DFT results

Q: What does r²SCAN give for Sr4SnO5 (strontium tin oxide) in No. 129?
A: The E_f is -2.63 eV atom⁻¹.

Task: estimate the r²SCAN result for Cs3PdPb4 intermetallic in No. 59.
Answer: magnetization M 0.00 μB/atom

Q: What does r2SCAN+U give for Mg2V2(PO4)2(OH)F in P-1?
A: The calculated density is 3.09 g/cm³.

Task: estimate the r²SCAN result for L10 Ni2FeGa in I4/mmm.
Answer: V/N 11.7 A^3/atom

Q: What does r²SCAN give for SrRh2Ge4 (strontium rhodium germanide) in No. 62?
A: The calculated density is 7.33 g/cm³, the energy relative to competing phases is 104 meV atom⁻¹, the E_coh is 4.53 eV atom⁻¹ and the DOS at E_F is 0.37 per eV per atom.

Q: What does r2SCAN+rVV10 give for a (310) slab of PdTe2O5 in No. 15?
A: The surface energy is 0.48 J/m².

Task: estimate the r2SCAN+rVV10 result for CsNaAu2 intermetallic in No. 166.
Answer: K_0 22 GPa

Q: What does r²SCAN give for Sr2RhO5 (strontium rhodium oxide) in No. 62?
A: The K_0 is 98 GPa.

Task: estimate the r²SCAN result for BaAgTe2 (barium silver telluride) in No. 14.
Answer: calculated density 6.38 g/cm³ and E_coh 3.46 eV atom⁻¹

Q: What does r2SCAN+U give for BiMnO3 (bismuth manganite) in No. 14?
A: The K_0 is 124 GPa.

Q: What does r²SCAN give for Gd2Mg2O5 (gadolinium magnesium oxide) in No. 2?
A: The E_f is -3.21 eV atom⁻¹.

Q: What does derived from r2SCAN and from the RPA on the volume (on r2SCAN's orbitals) give for Cs3AgI2 (cesium silver iodide) in No. 164?
A: The RPA contraction is 4.8 %.

Task: estimate the r²SCAN result for Pd8Be7 intermetallic in No. 221.
Answer: V/N 11.6 A^3/atom

Q: What does r2SCAN+rVV10 give for GeTeS4 in No. 194?
A: The E_f is 0.06 eV atom⁻¹.

Q: What does r²SCAN give for Mg6Bi3Sb (magnesium bismuth antimonide) in No. 148?
A: The magnetization M is 0.00 μB/atom.

Q: What does GGA-PBEsol give for the (113) surface of MgNi3Pd4 in P4/mmm?
A: The surface energy is 1.82 J/m².

Task: estimate the r²SCAN result for Au2RuO3 (gold ruthenium oxide) in No. 6.
Answer: V/N 14.4 A^3/atom

Task: estimate the r²SCAN result for SrCoPdAs2 (strontium cobalt palladium arsenide) in No. 119.
Answer: magnetization M 0.00 μB/atom

Task: estimate the r2SCAN+U+rVV10 result for CuO in P42/mmc.
Answer: magnetization M 0.00 μB/atom

Task: estimate the r2SCAN+U result for Hf2TiO5 in Pnma.
Answer: E_f -3.47 eV atom⁻¹

Q: What does r2SCAN+rVV10 give for La2CoSb3 (lanthanum cobalt antimonide) in No. 2?
A: The largest atomic magnetic moment is 1.67 μ_B, the saturation magnetization is 0.00 T, the Fermi-level spin polarization magnitude is 0.00 % and the energy change from FM to the most stable non-FM ordering is -89 meV per magnetic atom.

Task: estimate the r²SCAN result for Ca3ZrO5 (calcium zirconium oxide) in No. 2.
Answer: magnetization M 0.00 μB/atom

Q: What does r2SCAN+U give for YCoMnF7 (yttrium cobalt manganese fluoride) in No. 186?
A: The largest atomic magnetic moment is 4.13 μ_B, the saturation magnetization is 0.15 T and the energy change from FM to the most stable non-FM ordering is -28 meV per magnetic atom.

Q: What does r2SCAN+rVV10 give for BiScIrO6 (bismuth scandium iridium oxide) in No. 3?
A: The largest atomic magnetic moment is 0.68 μ_B, the saturation magnetization is 0.00 T, the Fermi-level spin polarization magnitude is 0.00 % and the energy change from FM to the most stable non-FM ordering is -11 meV per magnetic atom.

Task: estimate the r²SCAN result for alpha-lanthanum metaborate (NM calculation).
Answer: computed electronic band gap 5.43 eV

Task: estimate the r²SCAN result for Y7B (yttrium boride) in No. 63 (remark: the magnetic order is undecided).
Answer: magnetization M 0.53 μB/atom

Q: What does r²SCAN give for SrMo2O4 in P1?
A: The magnetization M is 0.00 μB/atom.

Task: estimate the r2SCAN+rVV10 result for Sn3NbTe5 (tin niobium telluride) in No. 143 (remark: the magnetic order is undecided).
Answer: magnetization M 0.05 μB/atom

Q: What does r2SCAN+rVV10 give for CrSe (chromium(II) selenide) in No. 129?
A: The largest atomic magnetic moment is 3.39 μ_B, the saturation magnetization is 0.00 T, the Fermi-level spin polarization magnitude is 0.00 % and the energy change from FM to the most stable non-FM ordering is -111 meV per magnetic atom.
As measured, CrSe (P63/mmc) has an ordered moment of 2.9 μB (powder, for Cr, in the basal plane, neutron diffraction).

Task: estimate the r2SCAN+rVV10 result for RuTeS in P21/c.
Answer: calculated density 7.61 g/cm³, energy relative to competing phases 83 meV atom⁻¹ and E_coh 4.58 eV atom⁻¹

Task: estimate the r2SCAN+rVV10 result for Ge3Se4 in Pm.
Answer: V/N 24.8 A^3/atom

Task: estimate the the RPA on the bulk modulus (on r2SCAN's orbitals) result for W5Si in P4/nmm.
Answer: B_RPA 314 GPa